Calculated properties

Task: estimate the r²SCAN result for vanadium at the zinc position in stannite-type CZGS (1 in 4).
Answer: substitutional energy 0.50 eV

Q: What does r²SCAN give for Zn2AgMg(100) (I-4m2) (6.1 Å film)?
A: The mean nearest-neighbor separation is 2.697 angstrom.

Q: What does r²SCAN give for bromine at the oxygen position in magnetite (ferrosoferric oxide) (Fd-3m) (1 in 16)?
A: The substitutional energy is 3.14 eV.

Q: What does HSE03 give for Al3MnY3Si2(10-10) (P-62m) (5.9 Å film) (remark: not the ground state)?
A: The calculated E_gap is 0.00 eV.

Task: estimate the r²SCAN result for the (010) surface of monoclinic ScOF (P21/c) (10.2 Å film).
Answer: IP 3.91 eV

Q: What does PBEsol give for the (110) surface of K2NaCrH6 (Fm-3m) (11.4 Å film)?
A: The IP is 4.09 eV.

Q: What does PBEsol give for TiZrC2 (R-3m)?
A: The N(E) within ~0.2 eV of E_F is 0.154 states/eV per atom and the Fermi-surface average of v_F is 5.495 10⁵ m/s.

Task: estimate the PBEsol result for Ba2AuS3 (C2/m).
Answer: N(E) within ~0.4 eV of E_F 0.098 states/eV per atom

Task: estimate the PET-MAD-S 1.6 (machine-learned potential) result for GaSc(100) (Cmcm) (4.0 Å film).
Answer: surface energy γ 1.62 J/m2

Task: estimate the rMS-RPBEl result for SnInSb(11-20) (P3m1) (8.6 Å film).
Answer: vacuum work function 4.06 eV

Q: What does HSE12s give for the (110) surface of CsO (Cmce) (15.9 Å film)?
A: The calculated E_gap is 2.07 eV.

Q: What does PBEsol give for SnZrHf (P4/nmm)?
A: The N(E) within ~0.2 eV of E_F is 0.712 states/eV per atom.

Q: What does r²SCAN give for Al3Ni2Ce (P6/mmm)?
A: The lattice constant a is 5.251 angstrom and the unit-cell edge length c is 4.022 angstrom.
When Al3Ni2Ce (P6/mmm) is measured, a = 5.329, c = 4.052 Å (polycrystal, powder X-ray diffraction).

Q: What does r²SCAN give for Ti9HfGe6 (P312)?
A: The N(E) within ~0.4 eV of E_F is 0.675 states/eV per atom.

Q: What does r2SCAN+D4 give for the (110) facet of YbBr2 (ytterbium dibromide) (Pnnm) (9.3 Å film) (remark: 4f levels left out)?
A: The electron affinity (EA) is 2.73 eV.

Q: What does PBEsol give for the neutral hydrogen interstitial in PdLuAs (P31m) (27-atom cell)?
A: The maximum change in position of a host atom is 0.270 angstrom.